## CsFeI2Br in C2/m
DFT (PBEsol) results
V/N: 39.7 Å³/atom

## Yb2SnGe2 in P4/mbm, Zn substituting for Ge, 1 in 12
r2SCAN meta-GGA results
ΔE_sub: 0.48 eV

## CdO2Rb2 in Pbcn, (0 0 1)-oriented surface, film 12.6 angstroms in thickness
PBEsol+D3 results
electron affinity (EA): 1.32 eV

## MgZrAl in P-62m, (10-10) surface, 20.4 Å film
DFT-LDA results
WF: 4.00 eV

## InN2Sc in P3m1, (11-20)-oriented surface, film 7.1 angstroms in thickness
HISS results
electron affinity (EA): 2.82 eV

## As2In4NP in Pm, Zn-for-In substitution (Zn_In) (site 1 of 4), site fraction 1/16
HSE06 hybrid DFT results
ΔE_sub: 0.57 eV

## RuZn6 in Fm-3m
SCAN+rVV10 results
electronic density of states near the Fermi level (within about 0.4 eV): 0.329 states/eV per atom

## Hf4SSe3Te4 in Pm, Sc-for-Hf substitution (Sc_Hf) (site 3 of 4), site fraction 1/8
HSE06+D3(BJ) results
calculated energy gap between occupied and unoccupied states: 0.000 eV

## HfNbS6Sn in P312
PET-OMat-S (machine-learned potential) results
remark: doubtful: it includes the strain energy of another functional's geometry
E_form: -0.91 eV atom⁻¹

## Sc3PtGa5 in P-62m
r2SCAN+SOC results
electronic density of states near the Fermi level (within about 0.2 eV): 0.225 states/eV per atom

## La2Al2Pb3Ge in P3m1
DFT (PBEsol) results
incompressibility: 52 GPa

## Rh2SrZn in R-3m
r2SCAN+D3(BJ)-ATM results
E_form: -0.32 eV atom⁻¹

## Hf3ZrC2Sn2 in P3m1, (11-20) surface, 5.0 Å film
DFT (PBEsol) results
WF: 3.43 eV

## F6NiPb in R-3
r2SCAN meta-GGA results
a-axis lattice constant: 5.105 Å
c-axis length: 14.20 Å
ρ: 5.906 g cm⁻³
average nearest-neighbor distance ⟨d_NN⟩: 1.993 Å
shortest interatomic distance: 1.979 Å
observed: a = 5.21, c = 14 Å

## Sn4C2AsSe in Amm2
HSE12 results
calculated band gap: 0.00 eV

## HfRhPtIn in I-4m2, (100) surface, 4.2 Å film
HSE06 hybrid DFT results
calculated band gap: 0.00 eV